First-principles data

| compound | space group | system | experimental value | theory | remark | top optical phonon [cm-1] |
|---|---|---|---|---|---|---|
| h-ScN | P63/mmc | - | ScN (Fm-3m): highest zone-centre phonon 340.7 cm⁻¹ (film, spectroscopic ellipsometry) | PBEsol | without LO-TO splitting | 503 |
| delta-tungsten mononitride | No. 187 | uniaxially strained by +1.2% along [1-100] | - | PBEsol | without LO-TO splitting | 486 |
| rutile GeO2 | P42/mnm | at 12 GPa | GeO2 (rutile, P42/mnm) at ambient pressure: highest zone-centre phonon 870 cm⁻¹ (single crystal, nonpolarized backscattering Raman) | vdW-DF-cx | without LO-TO splitting | 875 |
| Heusler TiFe2Sn | Fm-3m | -2.4% biaxial strain in the (001) plane | - | PET-OMat-S (machine-learned potential) | without LO-TO splitting | 277 |
| Bi2Te3 (bismuth telluride) | - | freestanding sheet | - | PBEsol | without LO-TO splitting | 151 |
| beta-hafnium nitride bromide | - | - | - | MACE-MPA-0+D3(BJ) (machine-learned potential) | without LO-TO splitting | 595 |
| cubic GaInPtLi | No. 216 | fixed LiPtAgGa cell | - | PBEsol | without LO-TO splitting | 366 |
| anti-CdI2-type tantalum hemicarbide | - | +2.4% biaxial strain parallel to (0001) | - | LDA | without LO-TO splitting | 650 |
| P (phosphorus) | - | freestanding sheet, both in-plane lattice constants changed by +0.8% | - | SevenNet-l3i5 (machine-learned potential) | without LO-TO splitting | 427 |
| orthorhombic Ni5Pt3CoFe3 | No. 25 | - | - | SevenNet-l3i5 (machine-learned potential) | without LO-TO splitting | 268 |
| ZrHf2S2Se4 | - | freestanding sheet, uniaxial strain of +2.25% in the sheet plane, transverse to the shortest primitive vector, no Poisson relaxation | - | CHGNet 0.3.0 (machine-learned potential) | without LO-TO splitting | 249 |
| rhombohedral GaIn3Sb4 | No. 160 | - | - | MACE-MPA-0 (machine-learned potential) | without LO-TO splitting | 190 |